formula & space group & system & experiment & method & result \\
\hline
Na2FeAlF7 & No. 74 & - & - & DFT-r2SCAN & largest single-site spin moment (m_max) 3.700 Bohr magnetons \\
hexagonal zinc telluride & No. 186 & (0001) biaxial strain, ε = +0.5% & unstrained ZnTe (P63mc): volume = 27.59 Å³/atom (diffraction) & MACE-MPA-0+D3(BJ) (machine-learned potential) & volume 29 Å³ per atom \\
S (sulfur) & No. 152 & - & S (Fddd): band gap = 2.5 eV & DFT-HSE06 & calculated band gap 2.9 eV \\
MgBe4SSe4 & No. 44 & - & - & DFT-PBEsol & elastic Debye temperature θ_D 411.0 K \\
FeNi2As2O8 & No. 64 & - & - & DFT-r2SCAN & magnetization M 0.0 Bohr magnetons per atom \\
LaZn2 & No. 74 & - & - & AM05 & density of states N(E) averaged over approximately E_F ± 0.2 eV 0.834 states/eV per atom \\
In5GaSbBi5 & Pmm2 & -1% uniaxial strain along [010] & - & PBE+D3(BJ) & volume 28 Å³ per atom \\
Hf4TiC2N3 & No. 160 & under uniaxial strain of +1.5% in the [0001] direction & - & DFT-r2SCAN & volume 12 Å³ per atom \\